Computed values

compound	space group	system	theory	remark	V/N [Å3/atom]	observed
Cd5SeTe4	R3m, rhombohedral	-	DFT (PBEsol)	-	33.0	-
Pt3S4Se2	P-3m1, trigonal	+3% biaxial strain in the (0001) plane	rVV10	-	20.2	-
layered hexagonal AlN	-	+1.2% uniaxial strain along [0001]	MACE-MPA-0+D3(BJ) (machine-learned potential)	-	9.7	unstrained AlN (P63mc): volume 10.43 Å³/atom (diffraction)
TiPdGe	P-62m, hexagonal	-	DFT-LDA	-	14.9	volume 15.52 Å³/atom (293 K, diffraction)
WMo6C7	P-6m2, hexagonal	-	MACE-MPA-0 (machine-learned potential)	-	10.3	-
TaMoCN	R3m	-	DFT (PBEsol)	-	10.6	-
SrLaGaO4	I4mm, tetragonal	-0.75% biaxial strain in the (110) plane	PBE+D3	-	13.3	-
CsSnF3	Pm-3m, cubic	-	PET-MAD-S 1.6 (machine-learned potential)	-	21.1	CsSnF3 (P21/c): volume 22.72 Å³/atom (296 K, diffraction)
Co2AgPd	P2/m, monoclinic	-	DFT (PBEsol)	-	13.2	-
ZnSnCSe	I212121	-	DFT (PBE)	-	19.9	-
ZnSiN2	R3m	-	r²SCAN+rVV10	-	10.4	-
delafossite CuRhO2	R-3m, rhombohedral	+3.6% biaxial strain in the (0001) plane	DFT (PBE)	-	12.6	unstrained CuRhO2 (R-3m): volume 11.71 Å³/atom (diffraction)
La3CrGeSi	Pnma	-	DFT (PBE)	-	26.9	-
Ni2AgSn	F-43m, cubic	-	DFT (PBE)	-	15.1	-
W3Ag	Cmmm, orthorhombic	at 1.5 GPa	EAM (force field)	-	16.5	-
NiFe	Pmmm, orthorhombic	-	DFT (PBEsol)	-	10.8	NiFe (P4/mmm): volume 11.49 Å³/atom (diffraction)
TiO2	P3221, trigonal	+2.4% biaxial strain in the (0001) plane	r2SCAN meta-GGA	-	20.0	unstrained TiO2 (P42/mnm): volume 10.39 Å³/atom (300 K, diffraction)
BaPbSn2O6	I-42m, tetragonal	+3% biaxial strain in the (001) plane	DFT (PBE)	-	14.9	-
Ga2Al3P3As2	Cm	-4.5% biaxial strain in the (100) plane	GFN1-xTB (tight binding)	-	20.8	-
vacancy-ordered double perovskite K2SeBr6	-	-	vdW-DF-cx	-	31.3	volume 30.91 Å³/atom (diffraction)
InBN2	P-6m2, hexagonal	-	r2SCAN meta-GGA	-	11.7	-
PtPdSi2	Pmc21, orthorhombic	+1.2% biaxial strain in the (010) plane	r2SCAN meta-GGA	-	15.1	-
ZrSiO4	Amm2	-	PET-OMat-S+D3(BJ) (machine-learned potential)	-	22.7	ZrSiO4 (I41/amd): volume 10.88 Å³/atom (diffraction)
WMo	Imma	-	EAM (force field)	-	15.9	-
bcc Fe	Im-3m, cubic	-	LAK	doubtful	12.6	volume 11.64 Å³/atom (10 K, diffraction)
KMgBi	P4/nmm, tetragonal	-	DFT (PBEsol)	-	33.0	-
GeSiO4	Cmmm, orthorhombic	+2.4% biaxial strain in the (001) plane	PET-OMAD-S (machine-learned potential)	-	8.9	-
Pb7SnS4Se4	Cmmm	-0.5% biaxial strain in the (100) plane	DFT (PBEsol)	-	26.7	-
In5AlN6	P3m1, trigonal	+0.75% biaxial strain in the (0001) plane	PBEsol+D3	-	14.9	-
B20 RuGe	P213	+2% biaxial strain in the (111) plane	SevenNet-0 (machine-learned potential)	-	15.0	-
Zr5AlSiC3	R3m, rhombohedral	-	vdW-DF-C09	-	15.8	-
CsNa2CuS2	P4mm, tetragonal	-	DFT (PBEsol)	-	27.6	-